At the BEEF-vdW level, a (110) slab of Zn₅Ni₄Ir (space group P4/mmm) (thickness t = 6.2 Å) (remark: doubtful: it includes the strain energy of another functional's geometry) shows a surface energy of 1.48 J/m².
At the DFT-r2SCAN level, RhCo4 (space group R-3m) shows a formation energy of 0.03 eV per atom.
At the DFT-r2SCAN level, Ni₂PdSe₂ (space group C2/m) shows a lattice constant a of 11.92 Å, a lattice constant b of 10.49 Å and a lattice constant c of 5.653 Å.
At the PET-OMat-S (machine-learned potential) level, a (100) slab of AlPt₂CaSi (space group P4/nmm) (thickness t = 8.3 Å) shows a surface energy of 1.00 J/m².
At the DFT-HSE06 level, a (001) slab of PbO₂ (space group Pnma) (thickness t = 14.1 Å) (remark: doubtful: the cells may differ in a second way, such as a distortion that only some of them made, so their differences needn't come from the stated change) shows an ionization energy of 8.90 eV.
When ScTe (P63/mmc) is measured, the volume is 24.71 Å³/atom (293 K, diffraction). According to SevenNet-l3i5 (machine-learned potential), ScTe (space group P6₃/mmc) has a volume of 25.6 Å³ per atom.
At the DFT-r2SCAN level, a (001) surface slab of Ni₃GeSi₂ (~8 Å slab cut parallel to {101} of the tetragonal parent structure, with Co occupying the outermost Ni sites) shows a computed band gap of 0.00 eV.
At the DFT (LDA) level, SrAg2Te2 (space group I4/mmm) shows a volume of 26.0 Å³ per atom.